Within AK13, potassium indium telluride (KInTe2) (space group I4/mcm, #140) (in the TlInTe2 lattice) is found to have a calculated band gap of 1.52 eV.
Within BLYP, the Ni-Pd compound Ni3Pd (space group I4/mmm, #139) is found to have a calculated band gap of 0.00 eV.
In3GaAl2P2As4 (space group P1) was studied in optB88-vdW, where its calculated band gap equals 0.68 eV.
B5P3Sb2 (space group R3m, #160) (under biaxial strain of +3% in the (0001) plane, other dimensions fixed) was studied in HSE, where its calculated band gap equals 0.92 eV.
Within LDA+SOC, LaSeCl (space group Pmmn, #59) is found to have a calculated band gap of 2.15 eV.
As measured, unstrained HfS3 (ZrSe3 type, P21/m) has an optical gap of 1.95 eV (diffuse reflectance spectroscopy). hafnium trisulfide (space group P2_1/m, #11) ([100] axis strained by +3%, remaining dimensions unchanged) was studied in HSE06+D3, where its calculated band gap equals 1.90 eV.
Within HISS, the Ti-Hf-In compound Ti2HfIn (space group Cmmm, #65) is found to have a calculated band gap of 0.00 eV.
calcite-type magnesium carbonate (at p = 10 GPa) was studied in DD-r2SCANH, where its calculated band gap equals 9.51 eV.
Within GGA-PBEsol, Mo2Co2PtNi (space group P4/mmm) (on the lattice of Fe2Co2PtNi) is found to have a calculated band gap of 0.00 eV.
Li2ScTlS2Se2 (space group P1) (-2.25% uniaxial strain along [010]) was studied in vdW-DF-cx, where its calculated band gap equals 1.58 eV.
the Co-Ag-Cu compound CoAg2Cu (space group P4/mmm, #123) was studied in HSE12s, where its calculated band gap equals 0.00 eV.
Within LDA, TlSiS3 (space group P-31m, #162) ((0001) biaxial strain, ε = +1%) (remark: doubtful: the gap is so narrow that the bands may be crossed or inverted) is found to have a calculated band gap of 0.11 eV.
When unstrained PtSn (B8_1, P63/mmc) is measured, the band gap is 0 eV (a metal, no gap). Within LAK, PtSn (space group P63/mmc) (on the lattice of TiSn) is found to have a calculated band gap of 0.00 eV.
Within HISS, the La-Pt-Ag compound La2PtAg (space group P4/mmm, #123) (in the Y2PtAg lattice) is found to have a calculated band gap of 0.00 eV.
the Sr-Ag-In compound Sr2Ag3In (space group Cm, #8) (at p = 2 GPa) was studied in HSE, where its calculated band gap equals 0.00 eV.
Cd3Zn5S5Se3 (space group P3m1, #156) was studied in HSE, where its calculated band gap equals 2.12 eV.
Within HSE12s, Co2HfSi2 (space group I4/mmm) is found to have a calculated band gap of 0.00 eV.
Within GW (G0W0 from HSE06), In4Ge2TeS (space group I-4) is found to have a calculated band gap of 0.52 eV.
lithium silver telluride (LiAgTe) (space group P-6m2, #187) was studied in r2SCAN+SOC (remark: doubtful: the gap is so narrow that the bands may be crossed or inverted), where its calculated band gap equals 0.12 eV.
Within M06-2X, magnesium cadmium zinc oxide (MgCdZn2O4) (space group I-4m2, #119) is found to have a calculated band gap of 5.62 eV.
Within HSE, zirconium germanate (space group I4_1md, #109) is found to have a calculated band gap of 3.86 eV.
Within evGW0@r2SCAN, scandium indium aluminum nitride (Sc2InAlN4) (space group P4mm, #99) is found to have a calculated band gap of 1.61 eV.
Within DSH, Ra2YSbO6 (space group Fm-3m, #225) is found to have a calculated band gap of 6.86 eV.
Experiment gives Cu2InGaSe2S2 (alloy, I-42d) a band gap of 1.56 eV (nanostructure, 295 K, optical absorption). Cu2InGaSe2S2 (space group Fmm2, #42) (uniaxially strained by -1.5% along [010]) was studied in B1WC, where its calculated band gap equals 1.05 eV.